At the rev-vdW-DF2 level, trigonal GaGe2BiSe5 (#156) shows an atomic volume of 24.4 A^3/atom.

Experiment gives KCl (Fm-3m) a volume of 31.15 Å³/atom (diffraction). At the DFT-PBEsol level, sylvite (KCl) shows an atomic volume of 30.5 A^3/atom.